Computed values

Within r2SCAN+rVV10, orthorhombic silicon monotelluride (SiTe) (space group Cmc21) (-0.75% strain applied along the [001] axis) is found to have an average volume per atom of 28.6 A^3/atom.

Within LDA, monoclinic In3Te2S2 (space group C2/m) (same cell size and shape as Y3Te2S2) is found to have a computed band gap of 0.00 eV.

Within vdW-DF3-opt2, hexagonal SRO (SrRuO3) (space group P63mc) (P = 20 GPa) is found to have a DOS within ~0.2 eV of EF of 0.673 states/eV per atom.

Within HSE06, rhombohedral RbLuO2 (space group R-3m) is found to have a computed band gap of 2.01 eV.

ZrHf2N (space group P4/nmm) was studied in PET-OMat-S (machine-learned potential), where its modulus of rigidity (Hill average) equals 68.63 GPa, its E_Hill equals 174.4 GPa, its stiffness matrix element C11 equals 233.7 GPa, its stiffness matrix element C12 equals 90.50 GPa, its stiffness matrix element C13 equals 94.64 GPa and its stiffness matrix element C33 equals 144.6 GPa.

Within r2SCAN, tetragonal MnLaSb2 (space group P4/nmm) is found to have a density of 6.794 g/cm^3, a mean distance to the closest neighbouring atom of 2.997 angstrom, a unit-cell edge length a of 4.398 angstrom, a lattice constant c of 11.05 angstrom and an average of the 12 shortest interatomic distances from the La site of 3.485 angstrom.

B20 iron monosilicide (P = 8 GPa) was studied in r2SCAN, where its unit-cell edge length a equals 4.360 angstrom, its density equals 6.726 g/cm^3, its mean distance to the closest neighbouring atom equals 2.239 angstrom, its distance from iron to the closest atom in its first coordination shell equals 2.239 angstrom, its longest Fe–neighbour distance in the first coordination sphere equals 2.675 angstrom and its volumetric change equals -2.997 %. Experimentally, FeSi (P213) at ambient pressure has a = 4.483 Å and a density of 6.1 g/cm³ (300 K).

TiNb3C3 (space group R3m) was studied in r2SCAN, where its E_f equals -0.71 eV atom⁻¹.

monoclinic IrNi3Co4 (space group P2/m) was studied in PBEsol, where its average of the 12 shortest interatomic distances from the Ir site equals 2.521 angstrom.

Within HSE06, orthorhombic Ga4GeO4 (space group Cmc21) is found to have a density of 4.506 g/cm^3, a mean distance to the closest neighbouring atom of 1.940 angstrom, a unit-cell edge length a of 6.409 angstrom, a b-axis lattice constant of 9.330 angstrom, a lattice constant c of 10.24 angstrom and an average of the 3 shortest interatomic distances from the Ga site of 1.914 angstrom.

Within HSE06, Sc2Ag2Cu2CdIn (space group P-4m2) is found to have a stiffness matrix element C33 of 102.1 GPa, a stiffness matrix element C44 of 60.97 GPa, a Poisson's ratio (Hill) of 0.348 and a polycrystalline longitudinal elastic wave velocity vl of 4.165 km s⁻¹.

Within HSE06, tetragonal RhSc2Mg (space group P4/mmm) is found to have an E_f of -0.65 eV atom⁻¹.

Mg2PdAl (space group P63/mmc) was studied in HISS (remark: without LO-TO splitting), where its highest optical phonon frequency at Γ equals 321 cm-1.

tetragonal ordered TiIn0.5Al0.5 (space group P4/mmm) was studied in MACE-MPA-0 (machine-learned potential), where its lowest optical phonon frequency at Γ (imaginary shown as negative) equals 108.7 cm-1.

Within r2SCAN+D3(BJ), monoclinic LiH4PCO3 (space group P21/c) (-1.2% strain applied along the [010] axis) (remark: doubtful) is found to have a directionally averaged hole effective mass (harmonic mean) of 4.364 m₀.

Within r2SCAN, cubic PbTiO3 (space group Pm-3m) is found to have a directionally averaged hole effective mass (harmonic mean) of 0.452 m₀.

Within TM, triclinic C14H14N4O6 (space group P-1) (P = 1.5 GPa) (remark: doubtful) is found to have an electron effective mass of 3.65 m₀.

trigonal Bi2K2RbFr3 (space group P3m1) (same cell size and shape as Cs3RbK2Bi2) was studied in PBEsol, where its DOS within ~0.2 eV of EF equals 0.671 states/eV per atom.

trigonal NiSn2F6 (space group P-3) (alternating spin-up and spin-down (10-10) planes) was studied in r2SCAN+rVV10, where its maximum site-projected spin moment equals 1.747 μ_B and its E − E(FM start) equals -0.42 meV per Ni atom.

Within HSE06, tetragonal TaYGe (space group P4/nmm) (remark: doubtful: the average over energy may be far from the value at the Fermi level itself, and can even change the other way) is found to have a DOS within ~0.2 eV of EF of 0.807 states/eV per atom.

C16H4Cl4N4 (space group P-1) (+0.5% biaxial strain in the (001) plane) was studied in r2SCAN+D3(BJ), where its average volume per atom equals 12.5 A^3/atom. Experiment gives unstrained C16H4Cl4N4 (P-1) a volume of 12.89 Å³/atom (296 K, diffraction).

monoclinic Ga4CdO7 (space group C2/c) was studied in MACE-MPA-0 (machine-learned potential), where its E_f equals -1.90 eV atom⁻¹.

trigonal CdPb5Se3Te3 (space group P3m1) was studied in r2SCAN, where its computed lowest direct band-gap energy E_dir equals 0.904 eV.

Within PBEsol, orthorhombic cadmium ferrite (CdFe2O4) (space group Imma) is found to have a modulus of rigidity (Hill average) of 52.53 GPa, an E_Hill of 142.3 GPa, a maximum site-projected spin moment of 3.552 μ_B, a Poisson's ratio (Hill) of 0.355, a polycrystalline longitudinal elastic wave velocity vl of 6.220 km s⁻¹ and a transverse wave speed cT in a polycrystalline solid of 2.950 km s⁻¹.